Compound  Space group  Case  Theory  Result  measured
Sr4PdCuZn2  P-6m2, hexagonal  -  r²SCAN  cell parameter a 4.404 Å; unit-cell parameter c 15.85 Å; calculated density 4.062 g/cm^3; average nearest-neighbor distance 2.900 Å  -
YLuN2  P-3m1  at 8 GPa  r²SCAN  cell parameter a 3.364 Å; unit-cell parameter c 16.48 Å; calculated density 9.002 g/cm^3; average nearest-neighbor distance 2.376 Å; d_min(Lu–first shell) 2.360 Å; first-shell Lu bond distance (max.) 2.361 Å  -
Cr2B  I4/mcm  -  GGA-PBEsol  cell parameter a 5.083 Å; unit-cell parameter c 4.233 Å; calculated density 6.970 g/cm^3; average nearest-neighbor distance 2.154 Å  a = 5.18, c = 4.31 Å (Fe2B type), density 6.53 g/cm³ (tetragonal)
Mn3FeB3C  Pm, monoclinic  -  GGA-PBEsol  cell parameter a 3.996 Å; cell parameter along the b axis 2.885 Å; unit-cell parameter c 5.437 Å; calculated density 7.024 g/cm^3; average nearest-neighbor distance 1.929 Å; ∠(a, c) of the conventional cell 90.79 deg  -
Na4GaCl5  C2/m, monoclinic  +2% biaxial strain in the (001) plane  HSE  cell parameter a 13.79 Å; cell parameter along the b axis 4.122 Å; unit-cell parameter c 9.912 Å; calculated density 2.310 g/cm^3; average nearest-neighbor distance 2.842 Å; d_min(Cl–first shell) 2.805 Å  -
orthorhombic lead zirconate  -  +2% biaxial strain in the (001) plane  HSE  cell parameter a 6.036 Å; cell parameter along the b axis 12.03 Å; unit-cell parameter c 8.109 Å; calculated density 7.816 g/cm^3; average nearest-neighbor distance 2.135 Å; d_min(Zr–first shell) 2.029 Å  PbZrO3 (orthorhombic antiferroelectric perovskite, Pbam): a = 5.884, b = 11.786, c = 8.228 Å (300 K, Pbam setting, powder XRD, on the paper's own axes); unstrained PbZrO3 (Pbam): density 8.3 g/cm³
LiNbO3-type MgTiO3  R3c  +0.75% uniaxial strain along [1-100]  HSE  cell parameter a 5.085 Å; unit-cell parameter c 13.68 Å; calculated density 3.929 g/cm^3; average nearest-neighbor distance 1.882 Å; d_min(Mg–first shell) 2.044 Å; first-shell Mg bond distance (max.) 2.148 Å  MgTiO3 (LiNbO3-type, R3c): a = 5.077, c = 13.716 Å (quenched from 21 GPa and 1600 °C, measured at ambient pressure, powder X-ray diffraction); unstrained MgTiO3 (rhombohedral, R-3): density 3.84 g/cm³
Pb3CdTe4  R-3m, rhombohedral  +1.2% biaxial strain in the (0001) plane  HSE  cell parameter a 4.586 Å; unit-cell parameter c 43.75 Å; calculated density 7.779 g/cm^3; average nearest-neighbor distance 3.191 Å; d_min(Pb–first shell) 3.246 Å; first-shell Pb bond distance (max.) 3.269 Å  -
Ga3AlAs3Sb  R3m, rhombohedral  +1.2% biaxial strain in the (0001) plane  HSE  cell parameter a 4.144 Å; unit-cell parameter c 40.01 Å; calculated density 4.878 g/cm^3; average nearest-neighbor distance 2.485 Å; d_min(Al–first shell) 2.509 Å; first-shell Al bond distance (max.) 2.665 Å  -
HfZrTi2Pd4Cu4Ga4  I-42m, tetragonal  at 5 GPa  r²SCAN  cell parameter a 6.048 Å; unit-cell parameter c 12.64 Å; calculated density 9.515 g/cm^3; average nearest-neighbor distance 2.625 Å; d_min(Hf–first shell) 2.686 Å; first-shell Hf bond distance (max.) 3.182 Å  -
K2TeI2Br2  Fmmm, orthorhombic  -  HSE  cell parameter a 8.965 Å; cell parameter along the b axis 10.51 Å; unit-cell parameter c 12.20 Å; calculated density 3.578 g/cm^3; average nearest-neighbor distance 3.016 Å  -
CsAu  Pm-3m  at 4 GPa  GGA-PBEsol  cell parameter a 3.942 Å; calculated density 8.943 g/cm^3; average nearest-neighbor distance 3.414 Å; d_min(Cs–first shell) 3.414 Å; first-shell Cs bond distance (max.) 3.414 Å; relative volume change -15.52 %  CsAu (CsCl type, Pm-3m) at ambient pressure: a = 4.262 Å; CsAu (CsCl type, Pm-3m) at ambient pressure: density 7.065 g/cm³
La2TaNbO8  C2  -  HSE  cell parameter a 7.264 Å; cell parameter along the b axis 11.49 Å; unit-cell parameter c 5.162 Å; calculated density 6.832 g/cm^3; average nearest-neighbor distance 1.972 Å; ∠(a, c) of the conventional cell 129.9 deg  -
W3GaC2  P63/mmc  -2.4% biaxial strain in the (0001) plane  r²SCAN  cell parameter a 2.992 Å; unit-cell parameter c 18.75 Å; calculated density 14.75 g/cm^3; average nearest-neighbor distance 2.225 Å; d_min(Ga–first shell) 2.773 Å; first-shell Ga bond distance (max.) 2.992 Å  -
In4Sn4Bi3Sb  P-43m, cubic  at 1.5 GPa  r²SCAN  cell parameter a 7.278 Å; calculated density 7.250 g/cm^3; average nearest-neighbor distance 3.127 Å; d_min(Bi–first shell) 3.176 Å; first-shell Bi bond distance (max.) 3.176 Å; relative volume change -3.634 %  -
Ti6O  P-31m  -  r²SCAN  cell parameter a 5.103 Å; unit-cell parameter c 4.726 Å; calculated density 4.723 g/cm^3; average nearest-neighbor distance 2.088 Å; d_min(Ti–first shell) 2.088 Å; first-shell Ti bond distance (max.) 2.088 Å  a = 5.13, c = 4.74 Å (diffraction)